Computed values

Q: What does PET-OMat-S (machine-learned potential) give for Co2AlSi2 in P-3m1 (+2% biaxial strain in the (0001) plane) (remark: without LO-TO splitting)?
A: The top zone-centre optical mode is 433 cm-1.

Q: What does HISS give for In3AlNSb3 in Amm2 (remark: without LO-TO splitting)?
A: The top zone-centre optical mode is 475 cm-1.

Task: estimate the HSE03 result for WC-type MoC (-2% biaxial strain in the (0001) plane) (remark: without LO-TO splitting).
Answer: top zone-centre optical mode 651 cm-1

Task: estimate the r2SCAN+rVV10 result for Sc3BiSeTe5 in Cm (remark: without LO-TO splitting).
Answer: top zone-centre optical mode 259 cm-1

Q: What does DFT (PBEsol) give for MgRuSi2O6 in C2/m (remark: without LO-TO splitting)?
A: The top zone-centre optical mode is 1040 cm-1.

Task: estimate the PBEsol+D3(BJ) result for RbAgS in P63/mmc (remark: without LO-TO splitting).
Answer: top zone-centre optical mode 239 cm-1

Task: estimate the DFT (PBEsol) result for BeCd3TeS3 in R3m (remark: without LO-TO splitting).
Answer: top zone-centre optical mode 464 cm-1

Q: What does hybrid DFT (HSE06) give for Fe3Ni2 in C2/m (remark: without LO-TO splitting)?
A: The top zone-centre optical mode is 272 cm-1.

Q: What does DFT (PBEsol) give for Lu6TeO12 in R-3 (remark: without LO-TO splitting)?
A: The top zone-centre optical mode is 685 cm-1.

Task: estimate the hybrid DFT (HSE06) result for CaIr2As2 in I4/mmm (remark: without LO-TO splitting).
Answer: top zone-centre optical mode 280 cm-1

Q: What does MACE-MPA-0 (machine-learned potential) give for Pd3Rh in Pm-3m (remark: without LO-TO splitting)?
A: The top zone-centre optical mode is 196 cm-1.

Q: What does DFT (PBEsol) give for ZrRuCoGa in F-43m (remark: without LO-TO splitting)?
A: The top zone-centre optical mode is 228 cm-1.

Task: estimate the DFT (r2SCAN) result for HfCuSn in P63mc (-2% uniaxial strain along [1-100]) (remark: without LO-TO splitting).
Answer: top zone-centre optical mode 219 cm-1

Task: estimate the HSE03 result for Ti3AlC in Pm-3m (-1.2% biaxial strain in the (001) plane) (remark: without LO-TO splitting).
Answer: top zone-centre optical mode 752 cm-1

Task: estimate the DFT (PBEsol) result for rutile VO2 (at 5 GPa) (remark: without LO-TO splitting).
Answer: top zone-centre optical mode 722 cm-1
In experiments on VO2 (low-temperature phase, P21/c) at ambient pressure, the highest zone-centre phonon is 710 cm⁻¹ (infrared-active, E perpendicular to a_m, infrared spectroscopy).

Task: estimate the DFT (PBEsol) result for ScNbO4 in Cmc21 (remark: without LO-TO splitting).
Answer: top zone-centre optical mode 941 cm-1

Task: estimate the BEEF-vdW result for NiSi in Pmmn (+4.5% shear strain between [010] and [100]) (remark: without LO-TO splitting).
Answer: top zone-centre optical mode 403 cm-1
When NiSi (Pnma) is measured, the highest zone-centre phonon is 398 cm⁻¹ (film, Raman scattering at room temperature).

Q: What does DFT (PBEsol) give for SrSc2HfO6 in P-3m1 (remark: without LO-TO splitting)?
A: The top zone-centre optical mode is 796 cm-1.

Q: What does Stillinger-Weber (force field) give for ordered CdS0.5Se0.5 in I-42d (remark: without LO-TO splitting)?
A: The top zone-centre optical mode is 365 cm-1.

Q: What does PET-MAD-S 1.6 (machine-learned potential) give for CsRbSe in F-43m (remark: without LO-TO splitting)?
A: The top zone-centre optical mode is 94 cm-1.

Task: estimate the EAM (force field) result for Mo2Co3Ag in P-6m2 (on the lattice of Mo2Co3Ni) (remark: without LO-TO splitting).
Answer: top zone-centre optical mode 300 cm-1

Task: estimate the EAM (force field) result for Ti2Au in I4/mcm (remark: without LO-TO splitting).
Answer: top zone-centre optical mode 214 cm-1

Task: estimate the DFT (PBEsol) result for PbSnSeS in Pmm2 (remark: without LO-TO splitting).
Answer: top zone-centre optical mode 201 cm-1

Q: What does DFT (r2SCAN) give for ordered Zn0.5Cd0.5P2 in Pc (remark: without LO-TO splitting)?
A: The top zone-centre optical mode is 468 cm-1.

Task: estimate the HISS result for WAl5 in R32 (+2.4% uniaxial strain along [1-100]) (remark: without LO-TO splitting).
Answer: top zone-centre optical mode 421 cm-1

Task: estimate the rVV10 result for ZrTa3Si4Te4 in I4mm (+1.2% biaxial strain in the (001) plane) (remark: without LO-TO splitting).
Answer: top zone-centre optical mode 378 cm-1

Q: What does BLYP+D3 give for alpha-O in C2/m (at 3 GPa) (remark: without LO-TO splitting)?
A: The top zone-centre optical mode is 1485 cm-1.

Task: estimate the DFT (r2SCAN) result for Nb2W3Co4 in P-3m1 (remark: without LO-TO splitting).
Answer: top zone-centre optical mode 245 cm-1

Q: What does hybrid DFT (HSE06) give for Mg2Hf4CN in P-3m1 (remark: without LO-TO splitting)?
A: The top zone-centre optical mode is 615 cm-1.

Task: estimate the HISS result for CdIr2Sn2 in P-3m1 (remark: without LO-TO splitting).
Answer: top zone-centre optical mode 204 cm-1

Q: What does hybrid DFT (HSE06) give for SrFe2S4 in I4/m (on the lattice of BaFe2S4) (remark: without LO-TO splitting)?
A: The top zone-centre optical mode is 400 cm-1.

Q: What does PET-OMat-S+D3(BJ) (machine-learned potential) give for Zn2SiGeSe6 in R3 (+1.5% uniaxial strain along [0001]) (remark: without LO-TO splitting)?
A: The top zone-centre optical mode is 351 cm-1.